DFT results

Within GFN1-xTB (tight binding), a neutral sulfur vacancy defect (site 3 of 4) in niobium tungsten molybdenum sulfide (NbW2MoS8) [Pmm2, orthorhombic] (24-atom simulation cell) is found to have a density of states within about 0.4 eV of the Fermi level of 0.246 states/eV per atom.
RhNi3 intermetallic [Pm-3m, cubic] was studied in PBEsol+SOC, where its magnetic moment equals 0.62 μB per atom.
Pt5Zn3 intermetallic [Cmmm, orthorhombic] was studied in MACE-MPA-0 (machine-learned potential), where its bulk modulus equals 187 GPa.
The (100) surface of ScRu4Sn3 intermetallic [I4/mmm, tetragonal] (11.2-Å-thick slab) was studied in DFT (PBEsol), where its theoretical band gap equals 0.00 eV.
Within r2SCAN+D3(BJ)-ATM, gallium incorporated on the magnesium sublattice (site 1 of 2) in high-pressure clinoenstatite (magnesium metasilicate) [C2/c, monoclinic] (1 out of 12) is found to have a substitution energy of 5.37 eV.
TaNi2Zn intermetallic [P4/mmm, tetragonal] was studied in PET-OMat-S (machine-learned potential), where its volume equals 13.2 Å³ per atom.
CaCr2Se4 [P2/m] was studied in TASK, where its largest spin moment on one atom equals 3.183 μB.
The (11-20) surface of Ce2N2Se [P-3m1, trigonal] (7.8-Å-thick slab) was studied in TASK, where its electron affinity equals 2.65 eV.
Cd3HgS3Te [P1, triclinic] was studied in HSE06 hybrid DFT, where its volume equals 27.9 Å³ per atom.
Within DFT (PBEsol), palladium incorporated on the silicon sublattice in Bi4Si3O12 (bismuth orthosilicate) [I-43d, cubic] (1 out of 6) is found to have a substitution energy of 10.03 eV.
The (110) surface of niobium chromium nitride (NbCrN) [P4/nmm, tetragonal] (10.6-Å-thick slab) was studied in HSE06 hybrid DFT, where its density of states within about 0.2 eV of the Fermi level equals 0.278 states/eV per atom.
TlCdZrF7 [Cmcm] was studied in SOGGA11, where its theoretical widest gap near the Fermi level equals 5.843 eV and its theoretical gap between filled and empty levels equals 5.843 eV.
Within SCAN+rVV10, Ir2Ag3PtNi2Al8 [Amm2, orthorhombic] (remark: doubtful: it includes the strain energy of another functional's geometry) is found to have a formation energy of -0.65 eV per atom.
Zirconium incorporated on the scandium sublattice (next to 4 Ag and 6 Ga) in Sc2AgGa2 intermetallic [C2/m, monoclinic] (1 out of 12) was studied in HSE06 hybrid DFT, where its density of states within about 0.4 eV of the Fermi level equals 0.458 states/eV per atom.
Within OFR2, tungsten incorporated on the molybdenum sublattice in Mo2Ru3Ni intermetallic [P-6m2, hexagonal] (12.5% W-doped) (remark: doubtful) is found to have a net spin moment of the cell of 1.951 μB.
A (110) slab of Ca2PdAu intermetallic (slab thickness of about 10 Å) was studied in optB88-vdW, where its density of states within about 0.2 eV of the Fermi level equals 0.436 states/eV per atom.
A neutral sulfur vacancy defect (site 1 of 2) in In3TeSeS [P3m1, trigonal] (36-atom simulation cell) was studied in HSEsol, where its theoretical widest gap near the Fermi level equals 0.594 eV and its theoretical gap between filled and empty levels equals 0.594 eV.
A neutral gallium antisite on the yttrium site in Y2AgCu4Ga3 intermetallic [P-4m2, tetragonal] (30-atom supercell, elemental reference states) was studied in r2SCAN meta-GGA, where its formation energy equals 3.35 eV.
Experimentally, undoped LiCl (Fm-3m) has a band gap of 9.5 eV (approximate, exciton absorption not clearly separated, optical absorption). A neutral chlorine vacancy defect in LiCl (lithium chloride) [P63/mmc, hexagonal] (48-atom simulation cell) was studied in HSE06 hybrid DFT, where its theoretical widest gap near the Fermi level equals 4.645 eV, its theoretical gap between filled and empty levels equals 1.506 eV, its net spin moment of the cell equals 1 μB and its largest spin moment on one atom equals 0.022 μB.
Within DFT (PBEsol), a (10-10) slab of SrAl intermetallic (thickness ≈ 12 Å, In substituted for the outermost Al) is found to have a mean distance to the nearest neighbour of 2.981 Å, a height between the outermost atoms of 10.89 Å and a distance from a replaced site to the nearest atom of the rest of the film of 2.665 Å.
When NpRu2Si2 (I4/mmm) is measured, a = 4.136, c = 9.545 Å (diffraction). Within DFT (PBEsol), neptunium ruthenium silicide (NpRu2Si2) [I4/mmm, tetragonal] is found to have a lattice constant a of 4.108 Å, a lattice constant c of 9.536 Å, a density of 10.22 g/cm³, a mean distance to the nearest neighbour of 2.521 Å and a shortest distance between two atoms of 2.364 Å.
Germanium incorporated on the carbon sublattice in SrMgC2O6 [R-3, rhombohedral] (1 out of 8) was studied in evGW0@PBEsol, where its theoretical widest gap near the Fermi level equals 7.330 eV and its theoretical gap between filled and empty levels equals 7.330 eV.
A neutral O interstitial in Pd6AgSb [P4/mmm] (32-atom cell, from the pure elements) was studied in DFT (PBEsol), where its formation energy equals 0.71 eV.
The (010) surface of MnFe3Co intermetallic [Cm, monoclinic] (3.9-Å-thick slab) was studied in HSE06 hybrid DFT (remark: doubtful), where its work function equals 4.83 eV.
The (001) surface of HfTiN2 [I41/amd] (4.4 Å film) was studied in DFT (PBEsol), where its work function equals 2.66 eV.
Tungsten incorporated on the zirconium sublattice in Zr4Nb2C3N3 [C2/m, monoclinic] (1 out of 12) was studied in PET-OMat-S (machine-learned potential), where its substitution energy equals 3.06 eV.
Al substituting for Pt (site 3 of 4) in Pt9InSn2 [P4/mmm] (1 in 36) was studied in HSE06 hybrid DFT, where its density of states within about 0.4 eV of the Fermi level equals 0.260 states/eV per atom.
Within DFT-LDA, a neutral platinum vacancy defect in yttrium platinum nickel carbide (Y2PtNiC) [P4/mmm, tetragonal] (30-atom simulation cell) is found to have a density of states within about 0.4 eV of the Fermi level of 0.536 states/eV per atom.
A neutral silicon vacancy defect (next to 1 C) in Si7C4Ge3 [R3, rhombohedral] (42-atom simulation cell) was studied in DFT (PBEsol), where its theoretical gap between filled and empty levels equals 0.050 eV.
The (110) surface of Fe4Co3PtNi2 [P4mm] (6.0 Å film) was studied in HSE06 hybrid DFT, where its density of states within about 0.2 eV of the Fermi level equals 0.236 states/eV per atom and its largest spin moment on one atom equals 3.403 μB.
Within HSE06+D3(BJ), a 2D sheet of Ta3TeI7 [P63mc, hexagonal] (2L) (remark: doubtful) is found to have an electron effective mass of 1.33 electron masses.
Within HSE06 hybrid DFT, La2Rh3Hg intermetallic [R-3m, rhombohedral] is found to have a formation energy of -0.70 eV per atom.